## TmZn (space group Pm-3m)
DFT-r2SCAN results
volume: 21.2 Å³ per atom
measured: volume 21.70 Å³/atom (diffraction)

## zircon-type holmium orthovanadate
SCAN results
volume: 13.0 Å³ per atom
measured: volume 13.30 Å³/atom (diffraction)

## dicobalt boride (space group I4/mcm, #140)
optB88-vdW results
volume: 8.7 Å³ per atom
measured: volume 8.85 Å³/atom (diffraction)

## kagome Fe3Sn2 (space group R-3m, #166)
HSEsol results
volume: 16.6 Å³ per atom

## chalcopyrite-type zinc silicon phosphide
PBE0 results
volume: 19.1 Å³ per atom

## chalcopyrite zinc germanium arsenide
optB86b-vdW results
volume: 22.9 Å³ per atom
measured: volume 22.40 Å³/atom (diffraction)

## BaGd2ZnO5 (space group Pnma, #62)
r2SCAN+D3 results
volume: 14.1 Å³ per atom
measured: volume 14.36 Å³/atom (diffraction)

## Ba6SbB3S12 (space group P2_1/c, #14)
rVV10 results
volume: 25.9 Å³ per atom
measured: volume 25.59 Å³/atom (293 K, diffraction)